## wurtzite HgTe (P63mc)
PET-OMAD-S (machine-learned potential) results
C44: 8.95 GPa
VRH Poisson's ratio: 0.378
longitudinal sound velocity v_l (polycrystalline): 2.550 km s⁻¹
transverse elastic wave velocity in the polycrystal: 1.128 km s⁻¹
Debye temperature from elastic constants: 116.3 K
measured: HgTe (F-43m): Poisson's ratio = 0.344 (isotropic average of measured elastic constants), longitudinal speed of sound = 2.76 km/s (298 K); HgTe (sphalerite, F-43m): Debye temperature = 141 K

## BaMnRuP2(100) surface (I-4m2, No. 119), 3.9 Å film
WC results
net magnetization: 0.70 μ_B/atom

## CoPtCu4 (P-3m1, No. 164)
PET-OMat-S (machine-learned potential) results
E_f: 0.03 eV per atom

## CoRh2S4 (Fd-3m)
r2SCAN results
near-Fermi-level density of states (DOS, window half-width ≈ 0.4 eV): 0.605 states/eV per atom

## LaY3Zn3Ga (R3m, No. 160)
r2SCAN results
computed E_g: 0.00 eV

## MnRuCoSi (F-43m, No. 216), neutral point defect Co_Ru, 32-atom cell, from the pure elements
PBEsol results
E_form: -0.18 eV

## VTe5, Br substituting for Te (6-fold site) in a sheet, 1 in 30
PBEsol results
remark: doubtful
work function: 4.40 eV

## Ga6PSb3As2 (C2)
PBEsol results
computed E_g: 0.00 eV